formula  space group  system  theory  remark  maximum zone-center phonon frequency (no LO-TO splitting) [1/cm]  measured
perovskite KZnF<sub>3</sub>  Pm-3m  at p = 20 GPa  DFT (PBEsol)  without LO-TO splitting  608  KZnF3 (Pm-3m) at ambient pressure: highest zone-centre phonon = 408.1 cm⁻¹ (single crystal, infrared reflectivity at room temperature)
Sr<sub>2</sub>CaO<sub>3</sub>  P-3m1  under biaxial strain of -0.5% in the (0001) plane  r2SCAN meta-GGA  without LO-TO splitting  483  -
Sn<sub>2</sub>SiS<sub>2</sub>Se<sub>4</sub>  P3m1  same cell size and shape as Sn<sub>2</sub>GeS<sub>2</sub>Se<sub>4</sub>  r2SCAN+D3(BJ)  without LO-TO splitting  441  -
CoPt<sub>2</sub>NiSi<sub>2</sub>  R3m  under biaxial strain of -0.75% in the (0001) plane  DFT (PBEsol)  without LO-TO splitting  401  -
Zr<sub>2</sub>N<sub>2</sub>Se  P6<sub>3</sub>/mmc  -  HSE06 hybrid DFT  without LO-TO splitting  667  -
ordered Hf<sub>1.5</sub>Ti<sub>0.5</sub>Rh  P4mm  -2.25% (001) biaxial strain, out-of-plane dimension fixed  PET-OMAD-S (machine-learned potential)  without LO-TO splitting  273  -
Ga2NP  P3m1  -  r2SCAN meta-GGA  without LO-TO splitting  644  -
InGaBP<sub>3</sub>  P3m1  -3% uniaxial strain parallel to [0001]  DFT (PBEsol)  without LO-TO splitting  751  -
YMoN<sub>3</sub>  Cmcm  -  DFT (PBEsol)  without LO-TO splitting  922  -
Bi<sub>2</sub>S<sub>2</sub>Se  R-3m  uniaxially strained by +1.6% along [1-100], zero transverse strain  PET-OMat-S+D3(BJ) (machine-learned potential)  without LO-TO splitting  250  -
ZnAl<sub>2</sub>SnP<sub>4</sub>  I-42m  -  PET-OMAD-S (machine-learned potential)  without LO-TO splitting  420  -
CsCl-type ZrCo  -  -  MACE-MPA-0 (machine-learned potential)  not the ground state; without LO-TO splitting  129  -
η-AuSn<sub>4</sub>  Ccce  +1.6% uniaxial strain parallel to [001]  r2SCAN meta-GGA  without LO-TO splitting  133  -
Sc<sub>2</sub>AlTl  Fm-3m  -  DFT (PBEsol)  without LO-TO splitting  240  -
CsBiF<sub>4</sub>  P4/mmm  -  DFT (PBEsol)  without LO-TO splitting  365  -
Ta<sub>5</sub>Nb<sub>2</sub>  R-3m  -  DFT (PBEsol)  without LO-TO splitting  188  -